When BaCaCuZn4Ge3 (space group P-4m2) ((001) in-plane biaxial strain of +1.5%) is calculated with r2SCAN, the cell volume per atom is 20 Å^3/atom. Experiment gives C32H30O8S2 (P-1) at ambient pressure a volume of 9.78 Å³/atom (100 K, diffraction). We ran rVV10 on C32H30O8S2 (space group P-1) (at 0.5 GPa) and found that its cell volume per atom is 9 Å^3/atom. In the lab, SnS2 (P-3m1) at ambient pressure shows a smallest direct gap of 2.88 eV (optical measurement). We ran HSE06+D3(BJ) on tin disulfide (SnS2) (space group R-3m) (at 2 gigapascals) and found that its theoretical lowest direct band-gap energy E_dir is 2.477 eV. We ran r2SCAN+D3(BJ) on TaSe5 (space group Cmcm) (at 1.5 gigapascals) and found that its a-axis lattice constant is 3.491 Å, its length of lattice vector b is 13.06 Å, its unit-cell parameter c is 12.42 Å, its D_calc is 6.751 g/cm3, its mean nearest-neighbour (NN) spacing is 2.515 Å and its minimum distance from Se to its nearest neighbors is 2.337 Å. When Sc3Ag2In (space group P4/mmm) is calculated with PBEsol, the D_calc is 6.390 g/cm3, the mean nearest-neighbour (NN) spacing is 2.943 Å, the a-axis lattice constant is 3.400 Å, the unit-cell parameter c is 10.46 Å and the Ag-site bond length averaged over the 14 nearest neighbours is 3.141 Å. As measured, unstrained SeO2 (selenolite, P42/mbc) has a density of 4.16 g/cm³ (calculated from X-ray cell). When γ-selenium dioxide ((001) in-plane biaxial strain of -3%) is calculated with r2SCAN+D3(BJ), the a-axis lattice constant is 4.931 Å, the length of lattice vector b is 4.355 Å, the unit-cell parameter c is 15.20 Å, the D_calc is 4.516 g/cm3, the mean nearest-neighbour (NN) spacing is 1.690 Å and the minimum distance from O to its nearest neighbors is 1.636 Å. We ran rVV10 on B2 YbIn and found that its D(E) averaged from about 0.2 eV below to about 0.2 eV above EF is 2.123 states/eV per atom and its average Fermi velocity is 1.946 10⁵ m/s. We ran DSH on barium zincate (BaZnO2) (space group P3_121) (biaxially strained by -2.4% in the (10-10) plane, cell otherwise fixed) and found that its theoretical energy band gap is 5.4 eV. We ran HSE06@PBE on Li2MgHgF6 (space group P4/mmm) and found that its theoretical energy band gap is 1.8 eV. When Ta2PdSb3 (space group P-4m2) is calculated with LDA, the heat of formation is -0.2 eV/atom. We ran r2SCAN on Mg3CdZn2Se6 (space group Cm) (on the lattice of Mg3CdZn2S6) and found that its harmonic average of the effective mass of holes over crystal directions is 0.562 mₑ. We ran TASK on MnV5B8 (space group C2) and found that its D(E) averaged from about 0.4 eV below to about 0.4 eV above EF is 0.319 states/eV per atom, its spin polarization P close to the Fermi level is 2.94 % and its highest spin moment of any atom is 2.801 μ_B.